{"compound": "MgPd2As", "space_group": "Pnma", "system": "(001) surface, 5.6 Å film", "method": "PBEsol", "work function Φ [eV]": 4.49}
{"compound": "tetragonal RbAuC2 (rubidium gold carbide)", "space_group": "No. 123", "system": "(110) slab, slab thickness = 6.3 Å", "method": "SCAN", "EA [eV]": 2.47}
{"compound": "HfZrCSb", "space_group": "P-3m1", "system": "neutral C interstitial, 32-atom cell, from the pure elements", "method": "vdW-DF-cx", "remark": "doubtful: it includes the strain energy of another functional's geometry", "ΔEf [eV]": 2.15}
{"compound": "tetragonal intermetallic Ti2Co(100)", "space_group": "No. 140", "system": "slab thickness = 8.7 Å", "method": "PBEsol", "γ_surf [J/m^2]": 2.42}
{"compound": "hexagonal MgPbSSe(11-20)", "space_group": "No. 187", "system": "slab thickness = 9.9 Å", "method": "SevenNet-0 (machine-learned potential)", "γ_surf [J/m^2]": 0.31}
{"compound": "AuCoS2", "space_group": "R-3m", "system": "(10-10) surface, 5.7 Å film", "method": "r2SCAN", "remark": "doubtful: it includes the strain energy of another functional's geometry", "γ_surf [J/m^2]": 1.12}
{"compound": "orthorhombic AuSbTe2", "space_group": "No. 65", "method": "rev-vdW-DF2", "density of states within about 0.4 eV of the Fermi energy [states/eV per atom]": 0.504}
{"compound": "monoclinic Pt3SSe3Te2", "space_group": "No. 8", "system": "neutral Pt-site vacancy (next to 5 Se and 1 Te), relative to the pure elements, supercell of 27 atoms", "method": "r2SCAN+D3(BJ)-ATM", "remark": "doubtful: it includes the strain energy of another functional's geometry", "ΔEf [eV]": 2.36}
{"compound": "tetragonal intermetallic Mn2CoNi(100)", "space_group": "No. 119", "system": "slab thickness = 5.2 Å", "method": "HSE06", "remark": "doubtful: the run may have ended in a false, metastable or unconverged electronic or spin state", "density of states within about 0.2 eV of the Fermi energy [states/eV per atom]": 0.209, "spin polarization near the Fermi level [%]": 36.36}
{"compound": "Zn6S2Se3Te", "space_group": "Cm", "system": "neutral S-on-Se antisite (site 2 of 3), 36-atom cell", "method": "PBEsol", "calculated largest Eg near the Fermi energy [eV]": 1.046, "calculated ε(lowest unoccupied) − ε(highest occupied) [eV]": 1.046}
{"compound": "AmBi", "space_group": "R-3m", "system": "Ge substituting for Bi, 1 in 14", "method": "PBEsol", "cell parameter a [angstrom]": 4.468, "c lattice constant [angstrom]": 11.04, "⟨dNN⟩ (dopant site, 6-fold coordination) [angstrom]": 3.027, "relative change in volume per atom [%]": -1.698}
{"compound": "triclinic Pt4S3Se3Te2", "space_group": "No. 1", "system": "Sb on the Te site (site 1 of 2), 1-in-4 replacement", "method": "vdW-DF", "density of states within about 0.4 eV of the Fermi energy [states/eV per atom]": 0.331}
{"compound": "hexagonal CoNiGe (cobalt nickel germanide)", "space_group": "No. 189", "system": "(10-10) slab, slab thickness = 5.7 Å", "method": "r2SCAN", "avg. NN distance rNN [angstrom]": 2.394, "vertical distance between the film's topmost and bottommost nuclei [angstrom]": 4.060, "minimum distance between any two atoms [angstrom]": 2.385}
{"compound": "monoclinic Sc5ZrN6 (scandium zirconium nitride)", "space_group": "No. 12", "method": "r2SCAN", "mean atomic volume [Å3/atom]": 11.5}
{"compound": "tetragonal UCuPO", "space_group": "No. 129", "method": "rVV10", "mean atomic volume [Å3/atom]": 15.0, "experimental value": "volume 14.70 Å³/atom (153 K, diffraction)"}
{"compound": "SrRhGa6", "space_group": "P4/mmm", "system": "neutral Ga vacancy (5-fold site), 32-atom cell, from the pure elements", "method": "r2SCAN+SOC", "ΔEf [eV]": 1.31}
{"compound": "orthorhombic intermetallic AgCuNiSn(010)", "space_group": "No. 40", "system": "slab thickness = 4.5 Å", "method": "r2SCAN", "density of states within about 0.2 eV of the Fermi energy [states/eV per atom]": 0.459}
{"compound": "tetragonal Ba3NiN2O", "space_group": "No. 123", "system": "P on the O site, 1-in-4 replacement", "method": "r2SCAN50", "calculated largest Eg near the Fermi energy [eV]": 2.336, "calculated ε(lowest unoccupied) − ε(highest occupied) [eV]": 0.000, "total spin magnetic moment of the cell [μ_B]": 7, "largest atomic spin magnetic moment [μ_B]": 1.476}
{"compound": "monoclinic Ta7Se12 (tantalum selenide)", "space_group": "No. 12", "system": "sheet, layer number N = 1", "method": "r2SCAN", "work function Φ [eV]": 5.49}
{"compound": "Ga3AlP2As2", "space_group": "P-4m2", "system": "Te substituting for As, 1 in 8", "method": "HSE06", "calculated largest Eg near the Fermi energy [eV]": 1.758, "calculated ε(lowest unoccupied) − ε(highest occupied) [eV]": 0.000}
{"compound": "rhombohedral Sc8As3PSe4", "space_group": "No. 166", "method": "PBEsol", "density of states within about 0.4 eV of the Fermi energy [states/eV per atom]": 0.397, "max. Γ phonon freq. (computed cell) [cm⁻¹]": 331.6, "mixing enthalpy with respect to R-3m Sc2AsSe and R-3m Sc2PSe [meV per atom]": 1.642}
{"compound": "orthorhombic Ag2SiSeTe2(010)", "space_group": "No. 36", "system": "slab thickness = 3.7 Å", "method": "HISS", "ionization energy [eV]": 6.04}
{"compound": "chalcopyrite CdGeP2", "system": "Sc on the Cd site, 1-in-8 replacement", "method": "LDA", "remark": "doubtful", "total spin magnetic moment of the cell [μ_B]": 0.294, "largest atomic spin magnetic moment [μ_B]": 0.093}
{"compound": "tetragonal intermetallic Nb2CrMn", "space_group": "No. 123", "system": "neutral Cr-site vacancy, relative to the pure elements, supercell of 32 atoms", "method": "BEEF-vdW", "remark": "doubtful: it includes the strain energy of another functional's geometry", "ΔEf [eV]": 1.64}
{"compound": "InAlSe3", "space_group": "Cmc21", "system": "neutral Se-on-Al antisite, 30-atom cell", "method": "HSE06+D3(BJ)", "calculated largest Eg near the Fermi energy [eV]": 0.951, "calculated ε(lowest unoccupied) − ε(highest occupied) [eV]": 0.951, "total spin magnetic moment of the cell [μ_B]": 1, "largest atomic spin magnetic moment [μ_B]": 0.346}
{"compound": "Ag2CrBr6", "space_group": "R-3", "system": "sheet, 1 layer", "method": "optB88-vdW", "remark": "doubtful", "cleavage energy Ecl [J/m^2]": 0.36}
{"compound": "hexagonal Ru2B3 (ruthenium boride)", "space_group": "No. 194", "system": "Al on the B site (6-fold site), 1-in-24 replacement", "method": "r2SCAN", "density of states within about 0.4 eV of the Fermi energy [states/eV per atom]": 0.219}
{"compound": "TiIrO4", "space_group": "Pmn21", "system": "(010) surface, 9.1 Å film", "method": "r2SCAN", "work function Φ [eV]": 6.24}
{"compound": "alpha-Ta2C", "space_group": "P-3m1", "system": "Bi substituting for Ta, 1 in 18", "method": "LDA", "remark": "doubtful: it includes the strain energy of another functional's geometry", "ΔE_sub [eV]": 5.30}
{"compound": "2H-NbSe2", "space_group": "P63/mmc", "system": "Ta substituting for Nb, 1 in 8", "method": "rMS-RPBEl", "density of states within about 0.4 eV of the Fermi energy [states/eV per atom]": 0.702}
{"compound": "ScSe2", "space_group": "P-1", "system": "sheet, 1 layer", "method": "HSE06+D3", "ionization energy [eV]": 6.72}
{"compound": "tetragonal intermetallic CaZn4Al2(101)", "space_group": "No. 139", "system": "slab thickness = 4.1 Å", "method": "HSE06", "remark": "doubtful: it includes the strain energy of another functional's geometry", "γ_surf [J/m^2]": 0.90}